Simulation summary

We ran PBE on a neutral molybdenum-site vacancy in ZrMoSi [No. 69] (24-atom cell, from the pure elements) and found that its formation enthalpy is 3.04 eV.
We ran PBEsol on the (100) surface of PtGe2 [No. 58] (14.4 Å film) and found that its surface energy σ is 1.69 J m⁻².
When a neutral arsenic-site vacancy (next to 4 Ga) in In2Ga2PAs3 [No. 160] (32-atom cell) is calculated with PBEsol (remark: doubtful), the total spin magnetic moment of the cell is 0.215 μB and the highest spin magnetic moment among all atomic sites is 0.018 μB.
We ran PBE on the (100) surface of TiNiGe [No. 62] (12.3 Å film) and found that its electron work function is 2.95 eV.
We ran r2SCAN on P substituting for C (site 1 of 6) in SnSi5C6 [P3m1] (1 in 18) and found that its calculated largest eigenvalue gap in the neighborhood of the Fermi level is 0.486 eV and its calculated gap between the highest occupied and lowest unoccupied levels is 0.000 eV.
We ran PBEsol on the (010) surface of LiBeBO3 [P-1] (4.0 Å film) and found that its electron affinity (EA) is 1.56 eV.
We ran PBE on the (10-10) surface of 1T-RhTe2 [No. 164] (13.5 Å film) (remark: doubtful: it includes the strain energy of another functional's geometry) and found that its surface energy σ is 0.66 J m⁻².
When the (100) surface of Ta2NbC3 [C2/m] (13.3 Å film) is calculated with r2SCAN, the DOS near E_F (about ±0.2 eV) is 0.249 states/eV per atom.
When the (11-20) surface of MgGeN2 [No. 160] (6.4 Å film) is calculated with PBEsol, the surface energy σ is 1.26 J m⁻².
We ran r2SCAN on Ba2SrSn3O9 [No. 164] (remark: doubtful: it includes the strain energy of another functional's geometry) and found that its energy of mixing ΔE_mix (reference states: BaSnO3 and SrSnO3, both in space group Pm-3m) is 2.418 meV per atom.
We ran PBEsol on the (001) surface of Ni2AuSn [No. 63] (6.4 Å film) and found that its DOS near E_F (about ±0.2 eV) is 0.662 states/eV per atom.
When Sb substituting for Ge in GeSi7 [Pmm2] (1 in 4) is calculated with PBE (remark: doubtful: it includes the strain energy of another functional's geometry), the substitution energy is 0.92 eV.
We ran rSCAN on a 2D form of SnGeSe2 [No. 26] (1 layer) (remark: doubtful: it includes the strain energy of another functional's geometry) and found that its formation enthalpy is -0.23 eV/atom.
When Ag4Al3GaO8 [R-3m] is calculated with SevenNet-l3i5 (machine-learned potential), the volume is 11.7 Å³ per atom.
We ran PBE+U on the (010) surface of Li2FeCoO4 [No. 12] (5.6 Å film) (remark: doubtful) and found that its ionization energy is 4.51 eV.
We ran SevenNet-0 (machine-learned potential) on TiSiO4 [No. 65] and found that its formation enthalpy is -2.81 eV/atom.
When the (010) surface of HfZrSi4 [No. 38] (7.4 Å film) is calculated with PBE, the surface energy σ is 1.90 J m⁻².
We ran PBE on the (11-20) surface of In2AlPAs2 [P3m1] (6.3 Å film) and found that its surface energy σ is 0.59 J m⁻².
Measurements on the (110) surface of InP (F-43m) find an electron affinity of 4.38 eV (single crystal, (110) face, photoelectric threshold minus gap). When the (110) surface of InP (10.4 Å film) is calculated with HSEsol, the electron affinity (EA) is 4.05 eV.
In the lab, Cd0.5Zn0.5S0.5Se0.5 (wurtzite, P63mc) shows a band gap of 2.43 eV (film, 300 K, optical transmission). When CdZnSSe [No. 156] is calculated with HSE06, the calculated largest eigenvalue gap in the neighborhood of the Fermi level is 1.726 eV and the calculated gap between the highest occupied and lowest unoccupied levels is 1.726 eV.
We ran r2SCAN on the (110) surface of half-Heusler ZrCoBi (6.6 Å film) and found that its mean distance to the closest neighbouring atom is 2.577 Å, its slab thickness between the outermost nuclei is 4.821 Å and its minimum atomic pair distance r_min is 2.442 Å.
We ran PET-MAD-S 1.6 (machine-learned potential) on a neutral aluminum-site vacancy (next to 6 Al and 6 Nb) in NbWAlC [No. 187] (32-atom cell, from the pure elements) and found that its formation enthalpy is 3.18 eV.
We ran PBE+D3(BJ) on Bi2InSbTe3Se3 [No. 8] and found that its average nearest-neighbor distance around Te (CN = 3) is 3.020 Å and its average nearest-neighbor distance around Se (CN = 3) is 2.875 Å.
We ran SevenNet-l3i5 (machine-learned potential) on MgZn2SiO5 [No. 129] and found that its formation enthalpy is -2.10 eV/atom.
We ran MACE-MPA-0 (machine-learned potential) on the (11-20) surface of Zr2CN [No. 166] (4.9 Å film) and found that its surface energy σ is 3.02 J m⁻².
When the (11-20) surface of NaTaN2 [R-3m] (7.8 Å film) is calculated with r2SCAN, the electron affinity (EA) is 2.66 eV.
In experiments on SiO2 (P42/mnm), the optical gap is 8.75 eV (single crystal, 290 K, optical absorption threshold). When stishovite (SiO2) [No. 136] is calculated with PBE0@PBE, the calculated largest eigenvalue gap in the neighborhood of the Fermi level is 8.268 eV and the calculated gap between the highest occupied and lowest unoccupied levels is 8.268 eV.
When a neutral V vacancy in rutile VO2 [P42/mnm] (24-atom cell, O-rich) is calculated with LDA, the formation enthalpy is -2.95 eV.
We ran r2SCAN+D3(BJ) on a substitutional aluminum impurity at the carbon site in CsCNS [No. 62] (1 in 8) and found that its total spin magnetic moment of the cell is 1 μB and its highest spin magnetic moment among all atomic sites is 0.572 μB.
We ran MS2 on a neutral carbon-site vacancy (site 2 of 2) in HfC [No. 186] (32-atom cell, C-rich) (remark: doubtful: it includes the strain energy of another functional's geometry) and found that its formation enthalpy is 2.09 eV.
When the (010) surface of Si5C2Ge3 [No. 8] (3.5 Å film) is calculated with r2SCAN, the ionization energy is 5.13 eV.
We ran r2SCAN on the (100) surface of InAl2Sb3 [No. 44] (6.7 Å film) and found that its ionization energy is 5.04 eV.